Computed values

Compound; Symmetry; Case; Method; Result; experiment
SrZnBiH; P3m1; (11-20) surface, 13.5 Å film; HSE12; calculated Eg^dir 1.952 eV; -
MgZn₄S₄Se; Imm2, No. 44; (100) surface, 7.7 Å thick film; HSE06; calculated Eg^dir 3.365 eV; -
GaAlPAs; P3m1; (11-20) surface, 5.9 Å film; HSE06; calculated Eg^dir 2.023 eV; -
CdHgTe2; P3m1; (11-20) surface, 11.5 Å film; HSE03; calculated Eg^dir 1.439 eV; -
Sr₂Pb; Pnma, No. 62; (001) surface, 10.1 Å thick film; HISS; calculated Eg^dir 0.314 eV; -
MgAgCl₃; P3̄1m, No. 162; -; HSEsol; calculated Eg^dir 4.572 eV; -
MgCd₂Se₃; P3̄m1, No. 164; (101̄0) surface, 13.7 Å thick film; HSEsol; calculated Eg^dir 1.386 eV; -
KBiO₂; C2/c, No. 15; (100) surface, 9.6 Å thick film; PBEsol; calculated Eg^dir 2.049 eV; -
YTaN2O; Pmc21; (010) surface, 12.2 Å film; HSE06; calculated Eg^dir 3.436 eV; bulk YTaN2O (alloy, Pnma): band gap 2.1 eV (diffuse reflectance)
InAl₄N₂P₃; R3m, No. 160; (112̄0) surface, 7.3 Å thick film; PBEsol; calculated Eg^dir 1.106 eV; -
BeCuGaSe₃; Cm, No. 8; (010) surface, 3.8 Å thick film; HSE06; calculated Eg^dir 2.759 eV; -
Cd2Hg3Te5; Imm2; (100) surface, 6.9 Å film; HSE06; calculated Eg^dir 1.698 eV; -
Sr₂AuN; R3m, No. 160; (112̄0) surface, 3.8 Å thick film; r²SCAN; calculated Eg^dir 0.969 eV; -
Ag₂S; P2₁2₁2₁, No. 19; (100) surface, 8.8 Å thick film; r²SCAN; calculated Eg^dir 1.754 eV; bulk Ag2S (P21/c): band gap 1.1 eV (approximate)
InBP2; P3m1; (11-20) surface, 3.6 Å film; r²SCAN; calculated Eg^dir 1.298 eV; -
MgCd₄S₃Te₂; I4̄m2, No. 119; -; HSE06; calculated Eg^dir 1.744 eV; -
In2Ga3P4As; Cm; (010) surface, 6.0 Å film; HISS+SOC; calculated Eg^dir 1.720 eV; -
CaSn₂S₅; Pmmn, No. 59; sheet, 3 layers thick; GW (G₀W₀@PBEsol); calculated Eg^dir 2.700 eV; -
TlZnCl₃; C2/m, No. 12; -; vdW-DF3-opt1; calculated Eg^dir 4.027 eV; -
RbScGeBr6; P312; (11-20) surface, 7.0 Å film; PBEsol; calculated Eg^dir 2.864 eV; -
Pb₄O₂SBr₂; C2/m, No. 12; (010) surface, 6.1 Å thick film; HSE06; calculated Eg^dir 2.260 eV; -
Cs2ThI6; P-3m1; (0001) surface, 13.7 Å film; r²SCAN; calculated Eg^dir 3.533 eV; -
Ga6Te2Se3S; Cm; -; rev-vdW-DF2; calculated Eg^dir 0.948 eV; -
MgCdSTe; R3m, No. 160; (112̄0) surface, 10.8 Å thick film; r²SCAN+D3(BJ)-ATM; calculated Eg^dir 1.911 eV; -
BaHOBr; Pnma, No. 62; (010) surface, 10.8 Å thick film; HSEsol+SOC; calculated Eg^dir 5.249 eV; -
WTe₂; P6̄m2, No. 187; sheet, 3 layers thick; LDA+SOC; calculated Eg^dir 0.650 eV; -
Ba2Se3; P-1; (010) surface, 4.9 Å film; HISS; calculated Eg^dir 3.010 eV; -
HfP₂O₆F₂; P3̄m1, No. 164; sheet, 2 layers thick; HSE06+D3; calculated Eg^dir 6.784 eV; -
InGaS₂Se; Cmc2₁, No. 36; -; r²SCAN+D3(BJ); calculated Eg^dir 2.112 eV; -
TaO2I; Cmcm; -; HSE12s; "calculated Eg^dir 1.869 eV; directionally averaged hole effective mass (harmonic mean) 0.798 m_e"; -
FrTl2Cl3; I4/mmm; (100) surface, 4.7 Å film; HSE06; calculated Eg^dir 4.655 eV; -
KGeTe3; P-1; (001) surface, 19.6 Å film; HSE06; calculated Eg^dir 0.414 eV; -